DFT results

formula & space group & theory & result & observed \\
\hline
ytterbium orthovanadate & F4̄3m, No. 216 & r²SCAN & calculated VBM–CBM gap 0.71 eV & YbVO4 (I41/amd): band gap = 3.79 eV (optical absorption) \\
KBiSe₂ & R3̄m, No. 166 & TASK & calculated VBM–CBM gap 2.16 eV & band gap = 1.09 eV (powder, diffuse reflectance) \\
o-diphosphorus pentoxide & - & r2SCAN+rVV10 & calculated density 2.74 g/cm3; formation energy ΔEcp relative to the most competing phases 14 meV atom⁻¹; energy of cohesion 5.20 eV/atom & density = 2.72 g/cm³ (O-form, orthorhombic); P4O10 (amorphous): cohesive energy = 1626.8 kcal/mol (298 K, thermochemical) \\
MgGeAs2 & I-42d & r2SCANh & formation energy from the elements -0.37 eV/atom & - \\
MnAs2O6 & C2/c & r2SCAN+U & formation energy from the elements -1.59 eV/atom & - \\
irarsite (IrAsS) & P2₁3, No. 198 & r2SCAN+rVV10 & volume 16.2 Å³/atom & - \\
Cr₃O₈ & C2/m, No. 12 & r2SCAN+rVV10 & site magnetic moment (max.) 1.55 Bohr magnetons; spontaneous magnetization 0.00 T; ferromagnetic stabilization energy relative to the lowest competing magnetic order -6.6 meV per magnetic atom & - \\
Cs₂CuO₃ & C2/c, No. 15 & r2SCAN+rVV10 & formation energy from the elements -0.91 eV/atom & - \\
antifluorite potassium hexachlororhenate & Fm3̄m, No. 225 & HSE06 & volume 27.8 Å³/atom & volume = 26.64 Å³/atom (diffraction) \\
ThCr2Si2-type TlCo₂Se₂ & I4/mmm, No. 139 & r²SCAN & volume 20.9 Å³/atom & volume = 19.73 Å³/atom (diffraction) \\
K₄CuO₄ & I4/m, No. 87 & r²SCAN & site magnetic moment (max.) 0.23 Bohr magnetons; spontaneous magnetization 0.07 T; ferromagnetic stabilization energy relative to the lowest competing magnetic order -0.1 meV per magnetic atom & - \\
NdCuW2O8 & P-1 & r²SCAN & calculated density 7.17 g/cm3; formation energy ΔEcp relative to the most competing phases 32 meV atom⁻¹ & - \\